{"formula": "monoclinic SnGeO2", "sg": "P21/m", "xc": "DFT-LDA", "hole effective mass (harmonic mean over directions) [m0]": 0.586}
{"formula": "CrSi2", "sg": "P6422", "case": "-2.4% uniaxial strain along [0001]", "xc": "rSCAN", "average volume per atom [Å³/atom]": 11.5, "experiment": "unstrained CrSi2 (P6422): volume 12.02 Å³/atom (diffraction)"}
{"formula": "Ta2WMoSi8", "sg": "Cmm2", "xc": "GGA-PBEsol", "average volume per atom [Å³/atom]": 13.9}
{"formula": "Sn3GeSSe7", "case": "sheet, +2% biaxial strain in its plane", "xc": "PBE+D3(BJ)", "remark": "doubtful", "effective mass of electrons [m0]": 0.35}
{"formula": "orthorhombic Cd2Zn2S3Te", "sg": "Pmmm", "xc": "LAK", "density of states within about 0.2 eV of the Fermi energy [states/eV per atom]": 0.103}
{"formula": "orthorhombic K2PO3F", "sg": "Pnma", "case": "-1.2% uniaxial strain along [100]", "xc": "PET-OMat-S (machine-learned potential)", "average volume per atom [Å³/atom]": 17.1, "experiment": "unstrained K2PO3F (Pnma): volume 16.29 Å³/atom (diffraction)"}
{"formula": "tetragonal CdIn2Se4", "sg": "P-42m", "case": "-0.5% biaxial strain in the (001) plane", "xc": "GGA-PBEsol", "calculated band gap Eg [eV]": 0.87, "experiment": "unstrained CdIn2Se4 (α, P-42m): band gap 1.51 eV (indirect, absorption edge)"}
{"formula": "Ti2IrCo5", "sg": "Amm2", "xc": "MACE-MPA-0 (machine-learned potential)", "remark": "without LO-TO splitting", "maximum zone-center phonon frequency (no LO-TO splitting) [cm^-1]": 243}
{"formula": "trigonal AgTlSe2", "sg": "P3m1", "xc": "MACE-MPA-0 (machine-learned potential)", "elastic stiffness coefficient c44 [GPa]": 6.44, "VRH Poisson's ratio": 0.400, "longitudinal acoustic velocity (polycrystalline average) [km s⁻¹]": 2.738, "transverse elastic wave velocity in the polycrystal [km s⁻¹]": 1.117, "Debye temperature from elastic wave velocities [K]": 120.8}
{"formula": "orthorhombic HgMn2SSe2", "sg": "Imm2", "case": "on the lattice of HgZn2SSe2", "xc": "GGA-PBE", "largest atomic spin magnetic moment [μ_B]": 4.287}
{"formula": "orthorhombic Zr3GeO8", "sg": "Immm", "xc": "rigid-ion Morse (force field)", "average volume per atom [Å³/atom]": 12.0, "experiment": "Zr3GeO8 (I-42m): volume 10.91 Å³/atom (diffraction)"}
{"formula": "orthorhombic InGa3As4", "sg": "Amm2", "case": "+4.5% biaxial strain in the (001) plane", "xc": "SevenNet-0 (machine-learned potential)", "lowest zone-centre optic mode frequency (negative when imaginary) [cm^-1]": 57.96}
{"formula": "monoclinic Sc3InAlN5", "sg": "C2/c", "xc": "r2SCAN+rVV10", "remark": "doubtful: it includes the strain energy of another functional's geometry", "ΔHf [eV per atom]": -1.61}
{"formula": "hexagonal ReMoO6", "sg": "P6/mmm", "case": "+3% biaxial strain in the (10-10) plane, other dimensions held", "xc": "GGA-PBEsol", "average in-plane normal stress (+ tensile, − compressive) [GPa]": 12.80}
{"formula": "rhombohedral Co2AgAl2", "sg": "R-3m", "xc": "PET-OMat-S (machine-learned potential)", "elastic stiffness coefficient c44 [GPa]": 47.24, "VRH Poisson's ratio": 0.328, "longitudinal acoustic velocity (polycrystalline average) [km s⁻¹]": 5.298, "transverse elastic wave velocity in the polycrystal [km s⁻¹]": 2.679, "Debye temperature from elastic wave velocities [K]": 372.1}
{"formula": "rhombohedral LiBe2BO3F2", "sg": "R32", "xc": "r2SCAN+D3(BJ)", "effective mass of electrons [m0]": 0.65}